DFT-PBEsol gives MgCdSn2P2As2 (space group P1) a volume of 26.3 Å³ per atom.
r²SCAN-L predicts that L12 Rh3Nb (ε_biax = +3% in the (110) plane) has a volume of 15.4 Å³ per atom. In experiments on unstrained Rh3Nb (Pm-3m), the volume is 14.34 Å³/atom (diffraction).
DFT-r2SCAN predicts that GaTa2C (space group R3m) has a volume of 14.1 Å³ per atom.
LC-ωPBE gives ReK2RbO4 (space group I-4) (ε_biax = -0.8% in the (001) plane) a volume of 19.5 Å³ per atom.
r²SCAN+rVV10 gives Ga2MnS2Se2 (space group P1) a volume of 23.0 Å³ per atom.
PET-OMat-S (machine-learned potential) predicts that Sn2In7 (space group P-31m) has a volume of 27.8 Å³ per atom.
CAM-B3LYP predicts that AlGa2InSb4 (space group P-42m) has a volume of 30.3 Å³ per atom.
MACE-MPA-0 (machine-learned potential) predicts that YLaAg2Se4 (space group P2/m) has a volume of 25.6 Å³ per atom.
DFT-r2SCAN gives BiBa2SbO5 (space group P21) a volume of 18.3 Å³ per atom.
PET-MAD-S 1.6 (machine-learned potential) gives magnesium indium selenide (space group I-42m) a volume of 28.7 Å³ per atom.
DFT-PBEsol predicts that HgSr2Ge (space group I4/mmm) has a volume of 28.6 Å³ per atom.
PET-OMAD-S (machine-learned potential) predicts that hexagonal nickel monotelluride has a volume of 17.9 Å³ per atom. When it is measured, the volume is 18.15 Å³/atom (diffraction).
DFT-r2SCAN predicts that FeVSb (space group P63/mmc) (remark: doubtful) has a volume of 15.0 Å³ per atom.
DFT-PBEsol predicts that SrBaCsO6I (space group R3) has a volume of 18.5 Å³ per atom.
DFT-r2SCAN predicts that In5P4Sb (space group Cm) has a volume of 27.4 Å³ per atom.
DFT-r2SCAN predicts that Fr4Na4Te3Se (space group I4mm) (+3% uniaxial strain along [110]) has a volume of 40.8 Å³ per atom.
PET-OMat-S (machine-learned potential) predicts that GaB3As2PSb (space group Cm) has a volume of 16.7 Å³ per atom.
DFT-PBEsol predicts that K2AuBr2Cl2 (space group Cmmm) (-1.5% biaxial strain in the (001) plane) has a volume of 30.1 Å³ per atom.
r²SCAN+D3(BJ)-ATM gives AgLiPd2Zr2 (space group Amm2) a volume of 17.4 Å³ per atom.
DFT-HSE06 predicts that GaInB3As5 (space group Cm) has a volume of 17.7 Å³ per atom.
SevenNet-0 (machine-learned potential) gives Ga2ScY (space group Amm2) a volume of 22.2 Å³ per atom.
DFT-r2SCAN predicts that Au2SrBa4S4O4 (space group Immm) has a volume of 22.8 Å³ per atom.
DFT-r2SCAN predicts that RuScP (space group P-62m) has a volume of 14.9 Å³ per atom.
DFT-r2SCAN predicts that oP10-chromium tetraboride has a volume of 7.3 Å³ per atom. As measured, CrB4 (Immm) has a volume of 7.48 Å³/atom (293 K, diffraction).